Simulation summary

According to LAK, MnCo (space group P4/mmm) (remark: doubtful) has a formation energy per atom of 0.07 eV per atom.
According to PBEsol, ordered NaTa0.5Nb0.5O3 (space group Pm) has a formation energy per atom of -2.65 eV per atom.
According to PBE+U, VCrO2F2 (space group C2/c) has a formation energy per atom of -2.62 eV per atom.
As measured, Ge3N4 (phase not stated) has a formation enthalpy of -15.1 kcal/mol, or -0.0935 eV/atom (298 K). According to PET-OMAD-S+D3(BJ) (machine-learned potential), Ge3N4 (space group I-43d) has a formation energy per atom of -0.24 eV per atom.
At the MACE-MPA-0 (machine-learned potential) level, O3-type NaCrS2 (space group R-3m) shows a formation energy per atom of -0.94 eV per atom.
As measured, WN (phase not stated) has a formation enthalpy of -24 kJ/mol, or -0.124 eV/atom. According to PBEsol, WN (space group F-43m) has a formation energy per atom of 0.08 eV per atom.
At the PBEsol level, InGa5P3As3 (space group Pm) shows a formation energy per atom of -0.32 eV per atom.
Experimentally, MgNb2O6 (Pbcn) has a formation enthalpy of -2576 kJ/mol, or -2.966 eV/atom (powder, DSC heat of reaction of MgO with Nb2O5). At the PBEsol level, MgNb2O6 (space group P-421m) (remark: doubtful: it includes the strain energy of another functional's geometry) shows a formation energy per atom of -2.78 eV per atom.
At the PBE level, V9TlGe2 (space group Pmmm) shows a formation energy per atom of -0.10 eV per atom.
In the lab, YPt (Pnma) shows a formation enthalpy of -208 kJ/mol (powder, direct synthesis calorimetry at 1473 K). At the PBE level, FeB-type YPt (space group Pnma) (remark: doubtful: it includes the strain energy of another functional's geometry) shows a formation energy per atom of -1.23 eV per atom.
According to optB88-vdW, AuAg4In3 (space group P-6m2) (remark: doubtful: it includes the strain energy of another functional's geometry) has a formation energy per atom of 0.08 eV per atom.
According to PBEsol, PtNi3GeSi3 (space group Pm) (remark: doubtful: it includes the strain energy of another functional's geometry) has a formation energy per atom of -0.53 eV per atom.